Calculated properties

Calculations on monoclinic Cd$_4$Hg$_2$Se$_2$TeS$_3$ [#5] (at a pressure of 2 GPa) with GGA-PBEsol yield a minimum optical phonon frequency ω$_{min}$ at the Γ point (imaginary modes negative) of 14.57 cm⁻¹. When BiTeI (P3m1) is measured, the band gap is 0.36 eV (trigonal polar layered, optical spectroscopy). With HSE06+D3(BJ), we obtain for trigonal bismuth telluroiodide [#156] a calculated electronic band gap of 1.6 eV. With PET-OMAD-S (machine-learned potential), we obtain for monoclinic TiSnS$_3$Se [#12] an arithmetic mean of the Voigt and Reuss shear moduli of 24.39 GPa, a modulus of elasticity (Hill average) of 60.91 GPa, an isotropic Poisson ratio (VRH) of 0.249, an isotropic aggregate V$_P$ of 4.085 km s⁻¹, a speed of sound (shear waves, polycrystal) of 2.362 km s⁻¹ and a Debye characteristic temperature from elastic data of 280.1 K. Calculations on hexagonal ScZrNi$_4$Ga$_2$ [#187] (cell parameters taken from LaZrNi$_4$Ga$_2$) with GGA-PBEsol yield a bulk resistivity at room temperature of 32 uOhm cm. Calculations on hexagonal Hf$_4$InGaO$_2$ [#187] with r²SCAN+D3(BJ) yield a formation enthalpy of -1.4 eV atom⁻¹. With HISS, we obtain for hexagonal InLuZn [#189] (remark: doubtful) a DOS within ~0.2 eV of E$_F$ of 0.212 states/eV per atom. With PBE0, we obtain for orthorhombic lithium hydrosulfide [#40] a max. Γ phonon freq. (computed cell) of 2704 cm⁻¹. With TASK, we obtain for Zn4SeTe3 [R3m] a calculated smallest direct gap of 1.934 eV. Calculations on orthorhombic Fe$_6$CoNi$_3$ [#38] with PET-OMat-S (machine-learned potential) yield a volume of 11 Å3/atom. With GLLB-SC, we obtain for Zn3AsClI2 [#6] a CBM effective mass of 0.21 mₑ. Calculations on monoclinic Ni$_2$BiPO$_7$ [#8] (cell parameters taken from Ni$_2$VPO$_7$) with r²SCAN yield a minimum optical phonon frequency ω$_{min}$ at the Γ point (imaginary modes negative) of 62.91 cm⁻¹. Calculations on Na2PtI6 [R-3] (-1.5% uniaxial strain along [11-20]) with rVV10 (remark: without LO-TO splitting) yield a highest phonon wavenumber at q = 0 (without LO–TO splitting) of 164 cm⁻¹. Calculations on trigonal Li$_3$HF$_2$ [#164] with r²SCAN yield a formation enthalpy of -2.3 eV atom⁻¹. With r²SCAN, we obtain for VMoNi10 [P-1] a theoretical density of 9.277 g/cm^3, a mean nearest-neighbour distance of 2.453 Å, a length of lattice vector a of 4.343 Å, a lattice constant b of 5.557 Å, a lattice constant c of 6.108 Å and an average nearest-neighbor distance around V (CN = 12) of 2.482 Å. Calculations on hexagonal YMgGa [#186] (at a pressure of 4 GPa) with r²SCAN yield a minimum optical phonon frequency ω$_{min}$ at the Γ point (imaginary modes negative) of 63.77 cm⁻¹. Calculations on SrO4Br2 [Ccce] with PET-OMAD-S+D3(BJ) (machine-learned potential) (remark: without LO-TO splitting) yield a highest phonon wavenumber at q = 0 (without LO–TO splitting) of 750 cm⁻¹. When unstrained Mg3BN3 (P63/mmc) is measured, the volume is 12.46 Å³/atom (diffraction). With PET-OMAD-S (machine-learned potential), we obtain for tetragonal magnesium boron nitride [#123] (ε_[001] = -1%, uniaxial) a volume of 11 Å3/atom. Calculations on AgInSn [I4mm] with BEEF-vdW yield a formation enthalpy of 0.0 eV atom⁻¹. With GGA-PBEsol, we obtain for tetragonal silver gallium telluride [#122] a max. Γ phonon freq. (computed cell) of 200.0 cm⁻¹. Calculations on tetragonal Cu$_3$Sc$_3$SiSe$_8$ [#81] (-2.4% isotropic strain within the (001) plane) with r²SCAN (remark: without LO-TO splitting) yield a highest phonon wavenumber at q = 0 (without LO–TO splitting) of 404 cm⁻¹. Calculations on elpasolite Cs$_2$KGaF$_6$ with HSE yield a calculated electronic band gap of 8.5 eV. With r²SCAN+D3(BJ), we obtain for trigonal magnesium orthogermanate [#164] a max. Γ phonon freq. (computed cell) of 811.7 cm⁻¹. With HSE, we obtain for Cu2HgPbS4 [I-42m] (+1% biaxial strain in the (001) plane) a volume of 22 Å3/atom. With vdW-DF, we obtain for tetragonal Cs$_2$Ca$_2$AsP [#99] a CBM effective mass of 0.23 mₑ. Calculations on cristobalite-type aluminum phosphate [#82] (ε_[100] = +2.25%, uniaxial) with r²SCAN (remark: without LO-TO splitting) yield a highest phonon wavenumber at q = 0 (without LO–TO splitting) of 1134 cm⁻¹. As measured, unstrained Ce2N2Se (P-3m1) has c = 7.048 Å (single crystal, single-crystal X-ray diffraction). Calculations on trigonal Ce$_2$N$_2$Se [#164] (-1% isotropic strain within the (0001) plane) with HSE yield a length of lattice vector a of 3.861 Å, a lattice constant c of 6.969 Å, a theoretical density of 7.145 g/cm^3, a mean nearest-neighbour distance of 2.425 Å, a shortest N–X distance (X in the first shell) of 2.270 Å and a maximum distance from N to its first-shell neighbors of 2.294 Å. Calculations on orthorhombic Ga$_3$AlN$_2$P$_2$ [#35] with HSE yield a volume of 15 Å3/atom. With GGA-PBEsol, we obtain for tetragonal SrAuPtSi$_2$ [#119] a bulk resistivity at room temperature of 35 uOhm cm. Calculations on tetragonal zinc tin phosphide [#115] (-1% isotropic strain within the (001) plane) with vdW-DF3-opt1 yield a volume of 22 Å3/atom. Calculations on orthorhombic LaZnInGa$_2$ [#44] (cell parameters taken from LaAuInGa$_2$) with PBEsol+D3 yield a DOS within ~0.2 eV of E$_F$ of 0.303 states/eV per atom. With r²SCAN, we obtain for orthorhombic TiCoIrAl [#47] a magnetization M of 0.2 μB/atom. With LAK, we obtain for MgLaNi2Ge2 [P-3m1] a calculated electronic band gap of 0.0 eV.